When Ta2Ni3S8 in Pbam, #55 is calculated with HSE06, the calculated VBM–CBM gap is 1.09 eV.
When Ir3Cu in R-3m, #166 is calculated with r²SCAN, the magnetic moment per atom is 0.00 μB/atom.
We ran r²SCAN on Pd4Au3 in R-3m and found that its shear modulus G is 35 GPa and its Young's modulus E is 98 GPa.
We ran r²SCAN on a (1 1 1)-oriented Pr3InO surface in Pm-3m, #221 and found that its surface energy γ is 1.11 J/m^2.
When SrIrO4 in C2/c, #15 is calculated with r²SCAN, the maximum on-site magnetic moment is 0.92 μB, the magnetization is 0.00 T and the energy gain of the FM state over the most stable alternative spin configuration is -146 meV per magnetic atom.
When Sc5Se6 in C2/m, #12 is calculated with r2SCAN+rVV10, the magnetic moment per atom is 0.00 μB/atom.
When interstitial Be in antifluorite Mg2Ge in Fm-3m is calculated with r²SCAN, the single-atom beryllium binding energy in the host is -2.39 eV, the volume change on inserting one Be atom is 1.1 Å³ and the Be-induced change in net cell magnetic moment (one atom added) is 0.00 μB.
When ScSe2S in Cmcm, #63 is calculated with r2SCAN+rVV10, the shear modulus G is 32 GPa and the Young's modulus E is 81 GPa.
When V2TeSe3 in Pm, #6 is calculated with r2SCAN+rVV10 (remark: the magnetic order is undecided), the magnetic moment per atom is 0.42 μB/atom.
We ran r2SCAN, against HSE06's band edges on a manganese interstitial in thortveitite-type In2Si2O7 and found that its depth of the defect's deepest level from the nearer band edge is 1.49 eV.
When CdBeGe2N4 in I-4, #82 is calculated with r²SCAN, the shear modulus G is 99 GPa and the Young's modulus E is 251 GPa.
When Zr5Pb3 in P63/mcm, #193 is calculated with r2SCAN+rVV10, the ΔE_f is -0.40 eV per atom. In the lab, Zr5Pb3 (P63/mcm) shows a formation enthalpy of -0.524 eV per atom (give or take 0.032, by direct synthesis calorimetry).